Calculated properties

La8As5S3 (R-3m) was studied in MS1, where its calculated E_gap equals 0.0 eV.

A (001) film of ZrTiSn (about 8 Å thick (on the ordered crystal's own axes), with Pb for the outermost Sn) was studied in MS-B86bl, where its calculated E_gap equals 0.0 eV.

The (0001) surface of Ir3Rh (P63/mmc) (4.4 Å film) was studied in WC, where its calculated E_gap equals 0.0 eV.

In3Ga3NP4As (P1) was studied in B3PW91, where its calculated E_gap equals 1.5 eV.

MoRu3Al2 (101) (P4/mmm) (8.5-Å-thick slab) was studied in LDA, where its calculated E_gap equals 0.0 eV.

Within HSE12s, Sc2Se (10-11) (P63/mmc) (8.9-Å-thick slab) is found to have a calculated E_gap of 0.0 eV.

MgZnAg4Si2S8 (Amm2) was studied in BLYP, where its calculated E_gap equals 1.4 eV.

The (10-10) surface of D019 Ti3Sn (P63/mmc) (5.1 Å film) was studied in BEEF-vdW, where its calculated E_gap equals 0.0 eV.

The (010) surface of RaCoN3 (C2/m) (4.5 Å film) was studied in HSE06, where its calculated E_gap equals 1.0 eV.

Within BLYP, the (100) surface of HfMoN2 (Pnma) (13.6 Å film) is found to have a calculated E_gap of 0.0 eV.

AgCd2GaS4 (100) (I-42m) (11.5-Å-thick slab) was studied in PBEsol, where its calculated E_gap equals 1.3 eV. In experiments on bulk AgCd2GaS4 (Pmn21), the band gap is 2.28 eV (single crystal, 297 K, optical absorption edge).

Within r2SCAN+SOC, CaZr5N6 (010) (C2/m) (9.7-Å-thick slab) is found to have a calculated E_gap of 0.0 eV.

Mg3S2Se (100) (Immm) (9.3-Å-thick slab) was studied in HSE12s, where its calculated E_gap equals 2.1 eV.

Within HSE06, Ba8Sr6Ir (0001) (R-3) (14.1-Å-thick slab) is found to have a calculated E_gap of 0.0 eV.

PdSnS (001) (P213) (6.1-Å-thick slab) was studied in r²SCAN, where its calculated E_gap equals 0.2 eV.

Within HSE06, Sc5ZrRh6 (Cmmm) is found to have a calculated E_gap of 0.0 eV.